Volume: calculated and measured

Co4GeC13O13 (P-1). Experiment gives 16.55 Å³/atom (diffraction). Calculations give 15 Å³/atom with r²SCAN+rVV10.

SnPO3F (P21/c). Measurements give 14.88 Å³/atom (diffraction). Calculations give 14.01 Å³/atom with vdW-DF-cx, 14.81 Å³/atom with HSE06+D3 and 14.97 Å³/atom with rVV10.

Yb2Pd6In13 (C2/m). Measurements give 20.59 Å³/atom (diffraction). Calculations give 20.84 Å³/atom with DFT-r2SCAN.

KNp(SO4)2 (P-1). Measurements give 13.09 Å³/atom (100 K, diffraction). Calculations give 13.27 Å³/atom with DFT-r2SCAN and 13.29 Å³/atom with r²SCAN+U.

α-VIr (Cmmm). Measurements give 13.67 Å³/atom (diffraction). Calculations give 13.43 Å³/atom with DFT-HSE06, 13.11 Å³/atom with DFT (LDA) and 13.37 Å³/atom with DFT-PBEsol.

orthorhombic Sc2W3O12. In the lab it is 18.19 Å³/atom (50 K, diffraction), 18.17 Å³/atom (250 K, diffraction), 18.19 Å³/atom (11 K, diffraction) and 18.19 Å³/atom (150 K, diffraction). Calculations give 18.38 Å³/atom with DFT-r2SCAN, 17.85 Å³/atom with r²SCAN+rVV10 and 18.63 Å³/atom with DFT-HSE06.

TlTi5Se8 (C2/m). Experiment gives 21.22 Å³/atom (diffraction). Calculations give 21.76 Å³/atom with DFT-r2SCAN, 21.58 Å³/atom with DFT-PBE and 19.81 Å³/atom with DFT (LDA).

TlFeI3 (Pnma). Experiment gives 33.77 Å³/atom (diffraction). Calculations give 35.19 Å³/atom with r²SCAN+U, 33.14 Å³/atom with r²SCAN+rVV10 and 33.71 Å³/atom with r²SCAN+U+rVV10.